LiScTi2O6 (space group Pmc21, #26) by HISS -> theoretical largest energy gap near the Fermi level 5.688 eV, theoretical E_gap (HOMO-LUMO) 5.688 eV
Sr3BeN2O (space group P4/mmm, #123) by PBEsol+SOC -> theoretical largest energy gap near the Fermi level 0.945 eV, theoretical E_gap (HOMO-LUMO) 0.945 eV
Ge8S3SeTe4 (space group P1, #1), boron on the germanium site (site 2 of 8), 1 in 16 by HISS -> theoretical largest energy gap near the Fermi level 0.235 eV, theoretical E_gap (HOMO-LUMO) 0.235 eV, cell spin magnetic moment 1 Bohr magnetons, maximum spin magnetic moment on a single atom 0.417 Bohr magnetons
Pb4SnS4Se (space group Cm, #8), neutral sulfur self-interstitial, 30-atom cell by HSE06 -> theoretical largest energy gap near the Fermi level 0.508 eV, theoretical E_gap (HOMO-LUMO) 0.508 eV
Ga6PAs5 (space group Pm, #6), tin on the arsenic site (site 3 of 5), 1 in 10 by r2SCAN -> theoretical largest energy gap near the Fermi level 0.305 eV
Cu2CdSiS4 (space group Pmn21), As substituting for Cu, 1 in 8 by r2SCAN -> theoretical largest energy gap near the Fermi level 1.280 eV, theoretical E_gap (HOMO-LUMO) 1.280 eV [measured: undoped Cu2CdSiS4 (orthorhombic, Pmn21): band gap 2.45 eV]
skippenite (Bi2Se2Te) (space group R-3m), Lu substituting for Bi, 1 in 14 by vdW-DF2 -> theoretical largest energy gap near the Fermi level 0.817 eV, theoretical E_gap (HOMO-LUMO) 0.817 eV [measured: undoped Bi2Se2Te (alloy, R-3m): band gap 0.25 eV (ARPES at 10-80 K)]
MgSn5Te6 (space group C2/m, #12) by SCAN+rVV10 -> theoretical largest energy gap near the Fermi level 0.234 eV, theoretical E_gap (HOMO-LUMO) 0.234 eV
K2TlSbCl6 (space group R3), Mg substituting for Sb, 1 in 4 by HSE06 -> theoretical largest energy gap near the Fermi level 3.012 eV, theoretical E_gap (HOMO-LUMO) 0.000 eV
Cd4HgZnS6 (space group P3m1, #156), neutral lithium interstitial defect, 36-atom cell by HSE06 -> theoretical largest energy gap near the Fermi level 1.566 eV, theoretical E_gap (HOMO-LUMO) 0.000 eV
CaSnN2 (space group I-42d), neutral Ca interstitial, 32-atom cell by HSE06 -> theoretical largest energy gap near the Fermi level 1.717 eV, theoretical E_gap (HOMO-LUMO) 1.717 eV [measured: undoped CaSnN2 (R-3m): band gap 2.3 eV (UV-vis diffuse reflectance)]
MgGeAs2 (space group I-42d) by evGW@r2SCAN -> theoretical largest energy gap near the Fermi level 1.458 eV, theoretical E_gap (HOMO-LUMO) 1.458 eV
K3VO8 (space group I-42m, #121), titanium on the vanadium site, 1 in 4 by DD-PBE0 (remark: doubtful) -> theoretical largest energy gap near the Fermi level 2.711 eV
Cu2CdO4 (space group I41/a), N substituting for O, 1 in 16 by HSE06 -> theoretical largest energy gap near the Fermi level 1.795 eV, theoretical E_gap (HOMO-LUMO) 1.795 eV, cell spin magnetic moment 1 Bohr magnetons, maximum spin magnetic moment on a single atom 0.757 Bohr magnetons
tetragonal strontium titanate (space group I4/mcm, #140), bromine on the oxygen site (6-fold site), 1 in 24 by HSE06 -> theoretical largest energy gap near the Fermi level 3.098 eV, theoretical E_gap (HOMO-LUMO) 0.000 eV [measured: undoped SrTiO3 (perovskite, I4/mcm): band gap 3.22 eV (single crystal, 8 K, photoluminescence)]
akimotoite (magnesium metasilicate), calcium on the magnesium site, 1 in 8 by DD-r2SCANH -> theoretical largest energy gap near the Fermi level 9.974 eV, theoretical E_gap (HOMO-LUMO) 9.974 eV [measured: undoped MgSiO3 (enstatite, Pbca): band gap 8.8 eV (300 K, normal-incidence specular reflectance)]